We ran BEEF-vdW on Ag$_6$InGe (Fmmm) and found that its cell volume per atom is 19 Å3/atom.

When β-Ge$_3$N$_4$ (+3% biaxial strain in the (11-20) plane) is calculated with GGA-PBEsol, the cell volume per atom is 13 Å3/atom.

In the lab, Cd2GeO4 (Pnma) shows a volume of 13.54 Å³/atom (diffraction). When Cd$_2$GeO$_4$ (I-42d) is calculated with MACE-MPA-0 (machine-learned potential), the cell volume per atom is 15 Å3/atom.

We ran GGA-PBEsol on La$_2$FeIr$_4$Si$_3$ (P-4m2) (remark: not the ground state) and found that its cell volume per atom is 17 Å3/atom.

Experiment gives unstrained Si (Ia-3) a volume of 18.26 Å³/atom (diffraction). We ran DFT-LDA on Si (Ia-3) (-3% uniaxial strain along [110]) and found that its cell volume per atom is 17 Å3/atom.

When Ti$_4$InN$_2$S (P-6m2) (-1.2% biaxial strain in the (11-20) plane) is calculated with HSE, the cell volume per atom is 13 Å3/atom.

In experiments on unstrained Ni (Fm-3m), the volume is 10.94 Å³/atom (diffraction). We ran OFR2 on Ni (Fm-3m) (+1.5% biaxial strain in the (110) plane) and found that its cell volume per atom is 11 Å3/atom.

We ran GGA-PBEsol on RhCu$_3$Ag$_2$ (Amm2) and found that its cell volume per atom is 14 Å3/atom.

We ran r2SCAN+D4 on ordered Al$_{0.625}$Ga$_{0.375}$P$_{0.5}$As$_{0.5}$ (Cm) and found that its cell volume per atom is 22 Å3/atom.

When Ba$_4$NiBiO$_8$ (Cmmm) is calculated with r²SCAN, the cell volume per atom is 16 Å3/atom.

We ran r2SCAN+rVV10 on CAl4Cl6O (R3m) and found that its cell volume per atom is 26 Å3/atom.

We ran rigid-ion Morse (force field) on ordered Sr$_{0.5}$Ca$_{0.5}$Ti$_2$O$_5$ (P1) and found that its cell volume per atom is 13 Å3/atom.

We ran GGA-PBEsol on RbRuS$_2$ (C2/c) (at 1.5 GPa) and found that its cell volume per atom is 24 Å3/atom.

In experiments on unstrained WB (I41/amd), the volume is 10.27 Å³/atom (diffraction). When beta-WB (Cmcm) (-0.8% uniaxial strain along [010]) is calculated with r²SCAN, the cell volume per atom is 10 Å3/atom.

When Ca$_2$ZnWO$_6$ (Fm-3m) is calculated with r²SCAN, the cell volume per atom is 12 Å3/atom.

When ordered In$_{0.25}$Ga$_{0.75}$TlSe$_2$ (P3m1) (+0.5% biaxial strain in the (0001) plane) is calculated with MACE-MPA-0+D3(BJ) (machine-learned potential), the cell volume per atom is 28 Å3/atom.

We ran r²SCAN on Cu$_3$Ag$_3$In$_2$ (R-3m) (+1.5% biaxial strain in the (10-10) plane) and found that its cell volume per atom is 16 Å3/atom.

We ran HSE on Sc$_3$GeN (Pm-3m) (at 6 GPa) and found that its cell volume per atom is 16 Å3/atom.

Experiment gives unstrained VNi2 (Immm) a volume of 11.57 Å³/atom (diffraction). We ran MEAM (force field) on MoPt2-type VNi$_2$ (+1.2% biaxial strain in the (001) plane) (remark: doubtful: it relaxed to a cell whose proportions differ from the given one's by over 8%) and found that its cell volume per atom is 12 Å3/atom.

We ran PET-MAD-S 1.6 (machine-learned potential) on ordered Ga$_{0.5}$Al$_{0.375}$In$_{0.125}$As$_{0.75}$Sb$_{0.25}$ (Cm) (+2.4% uniaxial strain along [100]) and found that its cell volume per atom is 25 Å3/atom.

When ZrAu$_8$ (I4/mmm) is calculated with GGA-PBEsol, the cell volume per atom is 17 Å3/atom.

We ran r²SCAN on Cs$_2$Rb$_2$KCuBi$_2$ (R-3m) and found that its cell volume per atom is 43 Å3/atom.

We ran rVV10 on CuSnBi (R-3m) and found that its cell volume per atom is 26 Å3/atom.

When GaNi$_6$Si (P4/mmm) is calculated with r²SCAN, the cell volume per atom is 11 Å3/atom.

When Pb4H6Cl10Si4 (P-1) (-2.4% uniaxial strain along [100]) is calculated with rVV10, the cell volume per atom is 25 Å3/atom.

When NiSi$_2$P$_3$ (Imm2) is calculated with PET-MAD-S 1.6 (machine-learned potential), the cell volume per atom is 17 Å3/atom.

We ran GGA-PBEsol on HfFe$_2$Ge (Fm-3m) and found that its cell volume per atom is 13 Å3/atom.

Experiment gives C9H8BrNO (P-1) at ambient pressure a volume of 10.67 Å³/atom (298 K, diffraction). We ran rVV10 on C9H8BrNO (P-1) (at 6 GPa) and found that its cell volume per atom is 8 Å3/atom.

When Sc4Co2NiZn (R-3m) (+4.5% uniaxial strain along [1-100]) is calculated with HSE, the cell volume per atom is 16 Å3/atom.

As measured, C18H8S4 (P21/c) has a volume of 11.50 Å³/atom (296 K, diffraction). When C$_{18}$H$_8$S$_4$ (P2$_1$/c) is calculated with r2SCAN+D3(BJ), the cell volume per atom is 12 Å3/atom.

When Cs$_2$PdSe$_2$ (Immm) is calculated with GGA-PBEsol, the cell volume per atom is 31 Å3/atom.

We ran PET-OMat-S (machine-learned potential) on Cu₂ZnTiS₂Se₂ (#39) and found that its cell volume per atom is 21 Å3/atom.